First-principles data

| Compound | Symmetry | System | Method | Result | expt. |
|---|---|---|---|---|---|
| MgCd2ZnAs4 | P21 | (001) surface | r2SCAN meta-GGA | specific surface energy 0.49 J m⁻² | - |
| Li2CuIn2AlTe6 | I-42d | - | r2SCAN meta-GGA | incompressibility 35 GPa | - |
| MnRh2O4 | Fd-3m | - | HSE06 hybrid DFT | heat of formation -1.28 eV/atom | - |
| Ni2CrWO8 | Amm2 | - | r2SCAN meta-GGA | heat of formation -1.78 eV/atom | - |
| ZrSnGe2Se6 | P312 | - | HSE06 hybrid DFT | calculated min. direct gap 1.41 eV | - |
| SrC6F | P63/mmc | - | r2SCAN meta-GGA | r2SCAN square-wire resistivity ρ (w = 8 nm, T = 300 K) 14.0 μΩ cm | - |
| ordered Mg0.875Cd0.125O | R-3m | - | HSE06 hybrid DFT | volume per atom 9.7 Å³ per atom | - |
| ZnGeN2 | Pmc21 | temperature: 300 | Boltzmann equation in the hybrid HSE06 | direction-averaged lattice thermal conductivity κ_lat at 300 K from the HSE06 phonon BTE 75.36 W/m-K; lowest principal lattice thermal conductivity (LTC) at 300 K from an HSE06 phonon BTE calculation 62.08 W/m-K; lattice thermal conductivity anisotropy ratio κ_max/κ_min at 300 K (BTE, HSE06) 1.42; average fractional linewidth Γ/ω at T = 300 K from the HSE06 phonon BTE 0.59 %; coherence (tunnelling) conductivity normalised to total κL at 300 K (HSE06 + BTE) 0.18 % | - |
| Ta5CuGe2 | I4/mcm | - | r2SCAN meta-GGA | majority-minus-minority spin polarisation of the current 0.00 %; minimum plasma energy ħω_p over all directions 3.00 eV; ωp (maximum over directions) 3.36 eV; ρ0λ 17.0 10⁻¹⁶ Ω m²; resistivity–mean free path product along the most favorable axis 15.8 10⁻¹⁶ Ω m²; resistivity–mean free path product along the least favorable axis 20.2 10⁻¹⁶ Ω m² | - |
| ZnAlGeN3 | C222 | - | HSE06 hybrid DFT | calculated VBM–CBM gap 3.38 eV | - |
| NaI | P63/mmc | - | r2SCAN meta-GGA | r2SCAN-calculated ε_inf 2.66 | NaI (Fm-3m): electronic permittivity = 3.01 (293 K) |
| K2BeGeS4 | C2 | - | r2SCAN, harmonic | min. optical phonon freq. at Γ (DFT-r2SCAN, neg. if imag.) 4 cm^-1; maximum Γ-point phonon frequency ω_max (r²SCAN, no non-analytic term correction) 537 cm^-1; lowest cell-doubling phonon frequency (r2SCAN, negative if imaginary) 27 cm^-1; largest imaginary phonon frequency (r2SCAN, given as negative, 0 if none) 0 cm^-1; maximum phonon frequency (r2SCAN) 576 cm^-1; mode-averaged phonon frequency ω_avg from the r2SCAN meta-GGA 218 cm^-1 | - |
| Na3BiSb2Se6 | P-1 | - | r2SCAN meta-GGA | volume per atom 27.0 Å³ per atom | - |
| TeO2 | Pnma | - | r2SCAN meta-GGA | magnetic moment 0.00 μB/atom | - |
| Zr2ZnSi2As2 | P-4m2 | - | DFT (PBEsol) | incompressibility 115 GPa | - |
| Si2BO4N | P63/m | element: N | BSE on r2SCAN | redshift of the first nitrogen K-edge peak from the conduction band onset by the Bethe-Salpeter equation 2.1 eV; N K-edge XLD 6.54 Mb | - |
| MgHf3B8 | P6/mmm | - | r2SCAN meta-GGA | heat of formation -0.85 eV/atom | - |
| InSb10Te | P3m1 | - | r2SCAN+rVV10 | volume per atom 30.6 Å³ per atom | - |
| Ta2W3Ge2Si8 | C2 | - | Meep, on r2SCAN+rVV10 | wire grid polarizer contrast ratio at 365 nm 59.5 dB; wire-grid polarizer transmittance at 365 nm 58 % | - |
| MgInAlO4 | P2/m | - | HSE06 hybrid DFT | calculated VBM–CBM gap 4.37 eV | - |
| NdB2C | R-3m | - | anisotropic Eliashberg theory in r2SCAN | Tc (anisotropic Eliashberg, r2SCAN) 6.6 K | - |
| ThAl4C4 | I4/m | temperature: 900, bands: hse06, carriers: electrons, doping: 19 | AMSET without the carriers' screening of phonons (r2SCAN's bands fitted to HSE06's, with spin-orbit coupling) | electron mobility at 900 K (AMSET) 8 cm² V⁻¹ s⁻¹; second-best-axis μn at 900 K computed with AMSET 5 cm² V⁻¹ s⁻¹; polar optical phonon (POP) fraction of intrinsic electron scattering at 900 K 98 %; polar optical phonon scattering rate of electrons in the pure crystal at 900 K 363.5 per ps; AMSET carrier mobility at an n-type doping level of 10¹⁹ cm⁻³ and T = 900 K 8 cm² V⁻¹ s⁻¹; electrical conductivity at an electron concentration of 10¹⁹ cm⁻³ and 900 K (AMSET) 43 S/cm | - |
| SO2Cl2 | Fdd2 | element: S, hole: whole | r2SCAN, with a whole hole | S K-edge energy at the first inflection point (full core hole) 2476.2 eV; full-core-hole first-peak position in S 1s XAS 2477.8 eV; cross-section σ at the first sulfur K-edge NEXAFS peak with a full 1s hole 0.486 Mb; S K-edge XANES main peak position with a full core hole 2477.8 eV | - |
| Os2Ga5Al | Cmm2 | temperature: 300 | HSE06 hybrid DFT | BTE-predicted c-direction phonon thermal conductivity κph at 300 K in HSE06 5.66 W/m-K | - |